Calculated properties

According to MACE-MPA-0+D3(BJ) (machine-learned potential), double perovskite Ba₂YNbO₆ (+1% uniaxial strain along [111]) has a cell volume per atom of 15.5 Å^3/atom. Experiment gives unstrained Ba2YNbO6 (Fm-3m) a volume of 14.99 Å³/atom (diffraction).
According to GFN1-xTB (tight binding), Al5NPAs3 in Imm2 has a cell volume per atom of 19.2 Å^3/atom.